Cd2HgSeTe2 in I-4m2 by DFT-PBEsol -> shear modulus (VRH average) 14.35 GPa, Hill Young's modulus EH 38.91 GPa, C11 69.09 GPa, C12 27.91 GPa, C13 39.01 GPa, C33 54.11 GPa
orthorhombic ordered RbCl0.75Br0.25 in Pmmm by MACE-MPA-0 (machine-learned potential) -> shear modulus (VRH average) 9.07 GPa, Hill Young's modulus EH 22.62 GPa, Hill-averaged Poisson ratio 0.247, longitudinal wave velocity of the polycrystalline aggregate 2.856 km/s, isotropic aggregate VS 1.656 km/s, Debye temperature ΘD from the average sound velocity 170.3 K
Co3Fe in C2/m by PET-OMat-S (machine-learned potential) -> shear modulus (VRH average) 75.50 GPa, Hill Young's modulus EH 198.1 GPa, Hill-averaged Poisson ratio 0.312, longitudinal wave velocity of the polycrystalline aggregate 5.630 km/s, isotropic aggregate VS 2.943 km/s, Debye temperature ΘD from the average sound velocity 439.7 K
trigonal MgSiN2 in P3m1, in the MgGeN2 lattice by PET-OMat-S+D3(BJ) (machine-learned potential) -> shear modulus (VRH average) 74.75 GPa, Hill Young's modulus EH 177.1 GPa, C11 204.1 GPa, C12 57.95 GPa, C13 24.03 GPa, C33 222.8 GPa; vs measured: unstrained MgSiN2 (Pna21): shear modulus = 113 GPa (powder), Young's modulus = 281 GPa (powder)
2H-WTe2 by rVV10 -> shear modulus (VRH average) 28.00 GPa, Hill Young's modulus EH 68.20 GPa, C11 119.6 GPa, C12 26.29 GPa, C13 13.90 GPa; vs measured: WTe2 (Pmn21): Young's modulus = 149.1 GPa (monolayer)
α-Ti in P6_3/mmc by GFN1-xTB (tight binding) -> shear modulus (VRH average) 55.89 GPa, Hill Young's modulus EH 149.4 GPa, C11 242.5 GPa, C12 119.0 GPa, C13 106.1 GPa, C33 227.7 GPa; vs measured: shear modulus = 43.4 GPa (single crystal, Hill average of measured single-crystal constants), Young's modulus = 103 GPa, C11 = 162 GPa (hcp, single crystal), C12 = 92 GPa (hcp, single crystal, 298 K), C13 = 69 GPa (hcp alpha, single crystal, ultrasonic), C33 = 181 GPa (α (hcp), single crystal, 298 K)
trigonal S in P3_121 by DFT (LDA) (remark: doubtful: it relaxed to a cell whose proportions differ from the given one's by over 8%) -> shear modulus (VRH average) 11.89 GPa, Hill Young's modulus EH 30.58 GPa, C11 21.74 GPa, C12 9.69 GPa, C13 23.51 GPa; vs measured: S (Fddd): Young's modulus = 19.5 GPa; S (amorphous, glassy): shear modulus = 2.1 GPa (273 K)
orthorhombic InScS2Te in Imm2 by DFT-PBE -> shear modulus (VRH average) 4.87 GPa, Hill Young's modulus EH 12.91 GPa, Hill-averaged Poisson ratio 0.326, longitudinal wave velocity of the polycrystalline aggregate 2.334 km/s, isotropic aggregate VS 1.185 km/s
tetragonal WO3 in P4/nmm by rev-vdW-DF2 -> shear modulus (VRH average) 98.07 GPa, Hill Young's modulus EH 247.8 GPa, C11 345.2 GPa, C12 196.3 GPa, C13 94.24 GPa
tetragonal PtNiCo2 in I4/mmm by PET-OMat-S (machine-learned potential) -> shear modulus (VRH average) 94.40 GPa, Hill Young's modulus EH 238.0 GPa, C11 250.8 GPa, C12 148.5 GPa, C13 113.0 GPa, C33 245.7 GPa
trigonal Ga5ScN6 in P3m1 by PET-MAD-S 1.6 (machine-learned potential) -> shear modulus (VRH average) 82.44 GPa, Hill Young's modulus EH 214.0 GPa, C11 313.8 GPa, C12 117.1 GPa, C13 97.58 GPa, C33 336.4 GPa
cubic YN in Fm-3m, in the ScN lattice by PET-MAD-S 1.6 (machine-learned potential) -> shear modulus (VRH average) 216.1 GPa, Hill Young's modulus EH 550.9 GPa, C11 966.9 GPa, C12 128.7 GPa, C44 134.0 GPa, Hill-averaged Poisson ratio 0.275
rhombohedral YKF4 in R-3m by DFT-PBEsol -> shear modulus (VRH average) 29.55 GPa, Hill Young's modulus EH 75.09 GPa, C11 110.3 GPa, C12 47.84 GPa, C13 29.64 GPa
rhombohedral ordered Ge0.3Si0.7 in R3m by PET-MAD-S 1.6 (machine-learned potential) -> shear modulus (VRH average) 50.76 GPa, Hill Young's modulus EH 126.3 GPa, C11 157.5 GPa, C12 49.07 GPa, C13 40.23 GPa, C33 166.2 GPa
tetragonal TiZr2Hf2N5 in I4mm by PET-OMAD-S (machine-learned potential) -> shear modulus (VRH average) 143.8 GPa, Hill Young's modulus EH 361.3 GPa, C11 430.6 GPa, C12 211.8 GPa, C13 100.8 GPa, C33 531.7 GPa
orthorhombic Si2P2O in Cmc2_1 by SevenNet-0+D3(BJ) (machine-learned potential) -> shear modulus (VRH average) 20.93 GPa, Hill Young's modulus EH 52.84 GPa, Hill-averaged Poisson ratio 0.262, longitudinal wave velocity of the polycrystalline aggregate 5.056 km/s, isotropic aggregate VS 2.870 km/s, Debye temperature ΘD from the average sound velocity 365.7 K
anduoite (RuAs2) by DFT (LDA) -> shear modulus (VRH average) 114.2 GPa, Hill Young's modulus EH 278.7 GPa, Hill-averaged Poisson ratio 0.220, longitudinal wave velocity of the polycrystalline aggregate 6.168 km/s, isotropic aggregate VS 3.694 km/s
tetragonal TaScO4 in I-4m2 by MACE-MPA-0 (machine-learned potential) -> shear modulus (VRH average) 55.54 GPa, Hill Young's modulus EH 149.8 GPa, C11 337.3 GPa, C12 104.0 GPa, C13 116.4 GPa, C33 189.4 GPa
rock-salt ZrN in Fm-3m by MACE-MPA-0 (machine-learned potential) -> shear modulus (VRH average) 127.1 GPa, Hill Young's modulus EH 326.0 GPa, C11 482.6 GPa, C12 133.6 GPa, C44 102.5 GPa, Hill-averaged Poisson ratio 0.283; vs measured: shear modulus = 153 GPa (rock salt, average shear modulus), Young's modulus = 510 GPa (fcc), C11 = 471 GPa (295 K, neutron scattering), C12 = 88 GPa (rock salt), C44 = 138 GPa (rock salt), Poisson's ratio = 0.26
hexagonal TaC in P-62m, in the TaN lattice by PET-OMat-S (machine-learned potential) -> shear modulus (VRH average) 143.0 GPa, Hill Young's modulus EH 374.4 GPa, C11 463.2 GPa, C12 257.5 GPa, C13 206.2 GPa, C33 710.1 GPa; vs measured: unstrained TaC (Fm-3m): shear modulus = 221 GPa, Young's modulus = 560 GPa
trigonal ordered Sn3.5Ge1.5Pb in P3m1 by MACE-MPA-0 (machine-learned potential) -> shear modulus (VRH average) 10.39 GPa, Hill Young's modulus EH 28.29 GPa, C11 48.73 GPa, C12 27.20 GPa, C13 24.18 GPa, C33 58.52 GPa
tetragonal Pb3Si in P-4m2 by PET-OMAD-S (machine-learned potential) -> shear modulus (VRH average) 10.71 GPa, Hill Young's modulus EH 29.17 GPa, C11 48.85 GPa, C12 25.16 GPa, C13 30.87 GPa, C33 45.43 GPa
tetragonal ZnLiPTe4 in I-4 by PET-MAD-S 1.6 (machine-learned potential) -> shear modulus (VRH average) 11.15 GPa, Hill Young's modulus EH 28.59 GPa, C11 37.46 GPa, C12 10.73 GPa, C13 18.16 GPa, C33 28.48 GPa
hexagonal Al2Co3Ru3 in P-6m2 by SevenNet-l3i5 (machine-learned potential) -> shear modulus (VRH average) 34.07 GPa, Hill Young's modulus EH 96.99 GPa, C11 273.4 GPa, C12 236.6 GPa, C13 147.5 GPa, C33 298.4 GPa